Simulation summary

Calculations on orthorhombic As1 Au1 K1 Rb1 (Ama2, #40) with r2SCAN yield an atomic volume of 31.3 A^3/atom.
With SevenNet-l3i5+D3(BJ) (machine-learned potential), we obtain for monoclinic Br3 Ca1 I1 K2 (Cm, #8) an atomic volume of 34.1 A^3/atom.
Calculations on tetragonal ordered Si0.5Ge0.5C (P-4m2, #115) with HSE06 yield a calculated energy band gap of 2.32 eV.
With r2SCAN, we obtain for trigonal O8 S2 Sr1 Zn1 (P-3m1, #164) (remark: without LO-TO splitting) a maximum zone-center phonon frequency (no LO-TO splitting) of 1198 cm⁻¹.
With AM05, we obtain for orthorhombic Cd5 Li1 Pd2 (Cmmm, #65) a mean density of states in a window of roughly ±0.2 eV centred on E_F of 0.336 states/eV per atom.
Calculations on monoclinic C2 Ge3 Pb5 (Cm, #8) with PBEsol yield a lowest q = 0 optical phonon frequency ν_opt (minus sign if imaginary) of 28.86 cm⁻¹.
Calculations on orthorhombic Al1 B2 Ga1 Sb4 (Pmm2, #25) (+3% (001) biaxial strain, out-of-plane dimension fixed) with PBEsol (remark: without LO-TO splitting) yield a maximum zone-center phonon frequency (no LO-TO splitting) of 480 cm⁻¹.
Calculations on monoclinic N2 Y1 (C2/c, #15) with BLYP yield a mean density of states in a window of roughly ±0.2 eV centred on E_F of 0.548 states/eV per atom.
Calculations on hexagonal Mo1 Te8 Ti1 W2 (P-6m2, #187) (-1.5% [11-20] uniaxial strain) with HISS (remark: doubtful) yield a calculated direct band gap of 0.660 eV.
With PBEsol, we obtain for TaB (Cmcm) a room-temperature resistivity of 8.5 μΩ-cm. As measured, it has a resistivity of 100 μΩ cm (rhombic).
Calculations on chalcopyrite zinc germanium arsenide (I-42d, #122) (-2% [100] uniaxial strain) with GW (G0W0 from HSE06) yield a calculated direct band gap of 1.302 eV. Experiment gives unstrained ZnGeAs2 (chalcopyrite, I-42d) a band gap of 1.15 eV (at Γ).
With HSE06, we obtain for tetragonal Bi1 Ca2 O1 Sb1 Sr2 (I4mm, #107) (+1% [001] uniaxial strain) a calculated direct band gap of 1.535 eV.
Calculations on monoclinic Pt1 S3 Se1 Sn1 (Cm, #8) (+3% [001] uniaxial strain) with rVV10 yield a lowest q = 0 optical phonon frequency ν_opt (minus sign if imaginary) of 84.56 cm⁻¹.
With r2SCAN, we obtain for trigonal Be3 Hg2 Te6 Zn1 (P3m1, #156) a lowest q = 0 optical phonon frequency ν_opt (minus sign if imaginary) of 13.31 cm⁻¹.
Calculations on rhombohedral Ag1 Ge1 P1 Se1 (R3m, #160) with HSE06 yield a formation energy of -0.07 eV per atom.
With PET-OMAD-S (machine-learned potential), we obtain for YPt2Li (I4/mmm) a formation energy of -0.87 eV per atom.
With PBEsol, we obtain for orthorhombic B1 C1 Ti2 (Amm2, #38) (remark: without LO-TO splitting) a maximum zone-center phonon frequency (no LO-TO splitting) of 691 cm⁻¹.
Calculations on monoclinic Ag1 Al1 (P2/m, #10) with HSE06 yield a calculated energy band gap of 0.00 eV.
Calculations on GaAl2N3 (P3m1) (at 3 GPa) with r2SCAN (remark: without LO-TO splitting) yield a maximum zone-center phonon frequency (no LO-TO splitting) of 811 cm⁻¹.
With MACE-MPA-0 (machine-learned potential), we obtain for monoclinic Bi1 Ga1 S3 (P21/m, #11) an atomic volume of 27.3 A^3/atom.
With r2SCAN, we obtain for cubic Hf4 N1 (Pm-3m, #221) (-0.75% [001] uniaxial strain) a lowest q = 0 optical phonon frequency ν_opt (minus sign if imaginary) of 106.7 cm⁻¹.
Calculations on tetragonal Au1 Nb7 (P4/mmm, #123) (at p = 4 GPa) with HSE06 yield a calculated energy band gap of 0.00 eV.
Calculations on orthorhombic Hg2 Mg1 S3 (Immm, #71) with HSE06 yield a calculated energy band gap of 0.00 eV.
Calculations on orthorhombic Mg1 Sb2 Sn2 (Cmc21, #36) with PBEsol yield a lowest q = 0 optical phonon frequency ν_opt (minus sign if imaginary) of 32.34 cm⁻¹.
Calculations on Nb3In (Pm-3n) (-0.5% biaxial strain in the (110) plane) with PBEsol yield an atomic volume of 18.2 A^3/atom. In the lab, unstrained Nb3In (Pm-3n) shows a volume of 18.64 Å³/atom (diffraction).
With PBEsol, we obtain for cubic Fr2 I6 K1 La1 (Fm-3m, #225) (remark: doubtful) a hole conductivity effective mass (directional harmonic mean) of 1.307 mₑ.
With r²SCAN+rVV10, we obtain for rhombohedral Mg1 Pb4 S5 (R3m, #160) a calculated direct band gap of 1.410 eV.
Calculations on HfS2 (R-3m) with HSE06+D3 yield an atomic volume of 23.2 A^3/atom.
With PBEsol, we obtain for tetragonal B2 Co2 Y1 (I4/mmm, #139) a bulk resistivity × MFP, c direction of 9.243 10⁻¹⁶ Ω m².
Calculations on monoclinic Ge2 O7 Sc1 Y1 (C2, #5) (-1.6% (001) biaxial strain) with r2SCAN (remark: without LO-TO splitting) yield a maximum zone-center phonon frequency (no LO-TO splitting) of 933 cm⁻¹.
With PBEsol, we obtain for rhombohedral Ba1 Ni1 Zn2 (R3m, #160) an elastic tensor component C13 of 22.21 GPa, an elastic tensor component C33 of 80.18 GPa, an elastic tensor component C44 of 6.77 GPa, an orientationally averaged unscreened plasma frequency of 4.701 eV, an intraband plasma frequency ω_p (E ∥ ab) of 5.253 eV and an intraband plasma energy for polarisation parallel to the c axis of 3.335 eV.
With r²SCAN+D4, we obtain for hexagonal calcium oxide (P63/mmc, #194) (+1.5% (0001) biaxial strain) a lowest q = 0 optical phonon frequency ν_opt (minus sign if imaginary) of 177.5 cm⁻¹, a mean electronic dielectric constant ε_∞ of 3.584, a long-wavelength refractive index n_∞ averaged over polarisation directions of 1.893 and an optical anisotropy Δn (n_e − n_o) of 0.019. As measured, unstrained CaO (Fm-3m) has a refractive index of 1.83 (at 589.3 nm, 293 K). As measured, unstrained CaO (rock-salt, Fm-3m) has an electronic permittivity of 3.3.